First-principles data

BC8 tin by LDA → DOS within ~0.2 eV of E$_{F}$ 0.287 states/eV per atom
TiNb5N6 (space group P-6m2) by r2SCAN → DOS within ~0.4 eV of E$_{F}$ 0.263 states/eV per atom
monoclinic ordered AlP$_{0.5}$As$_{0.5}$ (space group Cm) by PBE (remark: doubtful) → m$_{e}$* 0.33 m_e
monoclinic ordered In$_{0.5}$Al$_{1.5}$O$_{3}$ (space group Cm), (100) plane strained biaxially by -0.75% by WC → m$_{e}$* 0.34 m_e
tetragonal Ti$_{4}$NiAl$_{11}$ (space group P4mm) by PBE → unit cell dimension a 3.897 Å, c lattice constant 16.31 Å
monoclinic GdSO$_{4}$Cl (space group P2$_{1}$/c) by PBE+U → largest atomic spin magnetic moment 6.840 Bohr magnetons
monoclinic ordered Hf$_{0.5}$Ti$_{0.5}$IrSi$_{2}$ (space group Pm), (001) plane strained biaxially by -2% by PET-MAD-S 1.6 (machine-learned potential) → atomic volume 14.7 A^3/atom
La4Se3S (space group Pm-3m) by PET-OMat-S (machine-learned potential) → atomic volume 27.7 A^3/atom
SnSi9 (space group I-4m2) by PBEsol → unit cell dimension a 3.914 Å, c lattice constant 27.79 Å, density ρ 2.897 g/cm3, mean distance to the closest neighbouring atom 2.383 Å
rhombohedral ordered In$_{0.8}$Al$_{0.2}$N (space group R-3m) by optB88-vdW → m$_{e}$* 0.10 m_e
trigonal Ti$_{3}$CN$_{2}$ (space group P-3m1), (0001) plane strained biaxially by +1% by LDA → atomic volume 9.5 A^3/atom
monoclinic YGa$_{2}$AlN$_{4}$ (space group Cm) by LDA → m$_{e}$* 0.20 m_e
hexagonal BaTiSi$_{3}$O$_{9}$ (space group P-6c2), (10-10) plane strained biaxially by +1% by r2SCAN → atomic volume 13.6 A^3/atom [observed: unstrained BaTiSi3O9 (P-6c2): volume = 13.31 Å³/atom (diffraction)]
tetragonal In$_{2}$AlSb$_{3}$ (space group I-4m2), in the Ga$_{2}$AlSb$_{3}$ lattice by HSE06@PBE → theoretical direct gap E$_{g}$,dir 1.564 eV
orthorhombic Co$_{3}$PdSi$_{8}$ (space group Pmmm) by PET-OMat-S (machine-learned potential) → shear modulus (VRH average) 40.04 GPa, polycrystalline Young's modulus (Hill) 110.0 GPa
hexagonal boron antimonide (BSb) (space group P6$_{3}$/mmc) by r2SCAN → theoretical E$_{g}$ 0.00 eV
trigonal MnAs$_{2}$O$_{6}$ (space group P-31m) by revPBE (remark: without LO-TO splitting) → top zone-centre optical mode 655 cm-1
BaMgC2O6 (space group R-3c), at 16 GPa by PBE → unit cell dimension a 4.943 Å, c lattice constant 30.20 Å, density ρ 4.391 g/cm3, mean distance to the closest neighbouring atom 1.496 Å, minimum distance from O to its nearest neighbors 1.281 Å, longest O bond length in the first coordination shell 1.281 Å [observed: BaMgC2O6 (R-3c) at ambient pressure: a = 5.021, c = 33.581 Å (single crystal, 293 K, single-crystal X-ray diffraction); BaMgC2O6 (norsethite, R32) at ambient pressure: density = 3.838 g/cm³ (298 K, X-ray)]
tetragonal AgScTa$_{2}$O$_{7}$ (space group P4/mmm) by MACE-MPA-0+D3(BJ) (machine-learned potential) → lowest Γ-point phonon frequency excluding acoustic modes (imaginary reported as negative) -277.3 cm-1
tridymite-type aluminium phosphate (space group P6$_{3}$mc), (0001) plane strained biaxially by +1.2% by HSE06@PBE → theoretical direct gap E$_{g}$,dir 7.029 eV
tetragonal ScBiO$_{2}$Te (space group I4mm) by GW (G₀W₀@PBE) → theoretical direct gap E$_{g}$,dir 2.239 eV
MoReS3Te (space group P3m1), -1.5% biaxial strain in the (0001) plane, other dimensions held by PBE+D3(BJ) → DOS within ~0.2 eV of E$_{F}$ 0.303 states/eV per atom, energy difference ΔE with respect to the unstrained lattice 6.836 meV atom⁻¹, average in-plane normal stress (+ tensile, − compressive) -4.067 GPa
tetragonal ordered Mg$_{0.5}$Cd$_{0.5}$Te (space group P4/mmm) by LDA → DOS within ~0.2 eV of E$_{F}$ 0.281 states/eV per atom, average Fermi velocity 4.639 10⁵ m/s
trigonal W$_{2}$Sn$_{3}$S$_{5}$Se$_{5}$ (space group P3m1) by rev-vdW-DF2 → atomic volume 22.5 A^3/atom
orthorhombic PdPtTe$_{2}$ (space group Pmmm), ε_[001] = -1.5%, uniaxial by PET-OMat-S (machine-learned potential) → energy difference ΔE with respect to the unstrained lattice 1.073 meV atom⁻¹, uniaxial normal stress (compression negative) -0.829 GPa
tetragonal ordered Hf$_{0.5}$Zr$_{0.5}$S$_{2}$ (space group P-4m2) by PBEsol → m$_{e}$* 0.48 m_e
rhombohedral ordered Al$_{0.5}$In$_{0.5}$GaS$_{3}$ (space group R3), (0001) plane strained biaxially by +1.2% by PBEsol → hole effective mass (harmonic mean over directions) 0.631 m_e, energy difference ΔE with respect to the unstrained lattice 2.995 meV atom⁻¹, average in-plane normal stress (+ tensile, − compressive) 2.221 GPa
rhombohedral ordered CdSe$_{0.5}$Te$_{0.5}$ (space group R3m) by PBEsol → atomic volume 31.2 A^3/atom
tetragonal SnSiTe (space group P4/nmm), biaxially strained by +2.4% in the (001) plane, cell otherwise fixed by LAK → DOS within ~0.2 eV of E$_{F}$ 0.377 states/eV per atom
SnWO5 (space group Pm) by HSE06@PBE → theoretical E$_{g}$ 2.13 eV
trigonal Mn$_{2}$PdSSe$_{2}$ (space group P3m1) by PBEsol → atomic volume 17.1 A^3/atom
tetragonal ScCoTe (space group P4/nmm) by SevenNet-l3i5 (machine-learned potential) → atomic volume 20.0 A^3/atom